DFT results

compound	symmetry	system	theory	result	measured
CuAgGa2S2Se2	P1	-	evGW0@r²SCAN	calculated lowest direct bandgap 1.304 eV	-
Ba2Ni3Ga	Pmm2	-	optB88-vdW	near-Fermi-level density of states (DOS, window half-width ≈ 0.2 eV) 0.837 states/eV per atom	-
M-yttrium tantalate	-	under 1.5 GPa	DFT (PBEsol)	calculated lowest direct bandgap 4.172 eV	YTaO4 (C2/c) at ambient pressure: band gap 5.0 eV (transmittance)
2H-CuAlO2	P63/mmc	-1.2% biaxial strain in the (11-20) plane	WC	atomic volume 9.8 Å³/atom	unstrained CuAlO2 (P63/mmc): volume 9.99 Å³/atom (diffraction)